Calculated properties

When AlB2O6Y (No. 148) is calculated with TASK, the calculated smallest direct gap is 7.283 eV.
We ran HSE06 on NiO6PtSr2 (No. 164) (on the lattice of Ba2NiPtO6) and found that its calculated smallest direct gap is 2.552 eV and its harmonic average of the effective mass of holes over crystal directions is 1.943 m_e.
When O6SbSr2Ta (No. 148) (at 6 GPa) is calculated with HSE06@PBE, the calculated smallest direct gap is 2.427 eV.
We ran HSE06+D3 on InGa7Se5S3 (P3m1) and found that its calculated smallest direct gap is 1.957 eV.
We ran r2SCAN on AlAsB3Sb3 (No. 25) (remark: doubtful: the gap is so narrow that the bands may be crossed or inverted) and found that its calculated smallest direct gap is 0.078 eV.
When AgAlIBr3 (P1) is calculated with BLYP, the calculated smallest direct gap is 3.188 eV.
When B2Ca2O7Si (No. 113) (+2% uniaxial strain along [100]) is calculated with PBE0, the calculated smallest direct gap is 8.461 eV.
When GaS (No. 166) (+2.4% uniaxial strain along [11-20]) is calculated with HSE06+D3, the calculated smallest direct gap is 2.415 eV, the harmonic average of the effective mass of holes over crystal directions is 0.489 m_e, the strain energy per atom is 4.368 meV/atom and the uniaxial stress (tension positive) is 2.551 GPa. In the lab, GaS (3-layer polytype, R-3m) shows a band gap of 2.55 eV (film, room-temperature photoluminescence).
We ran r²SCANh on CuGaO3SSr2 (No. 129) (+3.6% shear strain between [001] and [110]) and found that its calculated smallest direct gap is 1.895 eV. When unstrained CuGaO3SSr2 (P4/nmm) is measured, the band gap is 2.43 eV (powder, diffuse reflectance).
When AsIn8P7 (No. 42) is calculated with HSE06, the calculated smallest direct gap is 1.237 eV.
We ran HSE06 on NaAgCdSeS (P3m1) (+3% uniaxial strain along [1-100], other dimensions held) and found that its calculated smallest direct gap is 0.650 eV.
We ran DD-r²SCANH on F4LaLi (No. 123) and found that its calculated smallest direct gap is 11.93 eV.
When half-Heusler PbPdZr (No. 216) is calculated with r2SCAN, the calculated smallest direct gap is 1.218 eV.
When Pb6SSe3Te2 (P3m1) is calculated with HSE06, the calculated smallest direct gap is 0.976 eV.
When CdSTe2Zn2 (No. 21) (+2% biaxial strain in the (001) plane) is calculated with MS-B86bl (remark: doubtful: the gap is so narrow that the bands may be crossed or inverted), the calculated smallest direct gap is 0.269 eV.
When Y2Ag2ZrSnS8 (C2/m) is calculated with SCAN0, the calculated smallest direct gap is 1.728 eV.
When C7H8N2O2 (P-1) is calculated with DSH, the calculated smallest direct gap is 4.994 eV.
We ran GW (G0W0 from r²SCAN) on As2CsMg3PZn (No. 25) (-1.5% biaxial strain in the (010) plane) and found that its calculated smallest direct gap is 1.825 eV and its median energy of optical excitations is 5.035 eV.
We ran PBEsol on AsBr2Ca4Sb (No. 119) and found that its calculated smallest direct gap is 1.182 eV.
We ran vdW-DF-cx on As2BaCl8 (No. 12) and found that its calculated smallest direct gap is 2.632 eV.
When GeSe2 (No. 122) (-1.5% biaxial strain in the (110) plane, other dimensions held) is calculated with HSE06, the calculated smallest direct gap is 2.818 eV, the strain energy per atom is 2.045 meV/atom and the mean in-plane stress (negative in compression) is -0.779 GPa. Experiment gives unstrained GeSe2 (P21/c) a band gap of 2.5 eV (crystalline).
When lakargiite (CaO3Zr) is calculated with HSE06, the calculated smallest direct gap is 5.684 eV.
We ran HSE06+D3 on B2Br3I3 (No. 6) (at 2 GPa) and found that its calculated smallest direct gap is 3.869 eV.
When MgPtO3 (P6322) is calculated with evGW0@r²SCAN, the calculated smallest direct gap is 4.600 eV.
We ran HSE06 on SrMgO2 (Cmcm) and found that its calculated smallest direct gap is 5.186 eV and its harmonic average of the effective mass of holes over crystal directions is 1.240 m_e.
When Li2Nb2SeTe3 (No. 156) (at 4 GPa) is calculated with HSE06, the calculated smallest direct gap is 1.230 eV.
When Cu2HgS2Se2Sn (No. 1) (at 2 GPa) is calculated with HSE06, the calculated smallest direct gap is 0.486 eV.
When Cd4Cs2KP4Rb (No. 12) (+1% biaxial strain in the (010) plane) is calculated with PBEsol, the calculated smallest direct gap is 0.223 eV.
When Be2MgS5Zn2 (No. 160) (-2% biaxial strain in the (10-10) plane) is calculated with PBEsol, the calculated smallest direct gap is 2.811 eV.
We ran HISS on C20H16Br2 (P-1) (+1.5% biaxial strain in the (001) plane, other dimensions held) and found that its calculated smallest direct gap is 4.696 eV.
We ran PBEsol on C4H7BrINTe2 (No. 9) (at 9 GPa) and found that its calculated smallest direct gap is 1.169 eV.
When Ca4STe4Zn (No. 71) is calculated with GW (G0W0 from r²SCAN), the calculated smallest direct gap is 2.464 eV.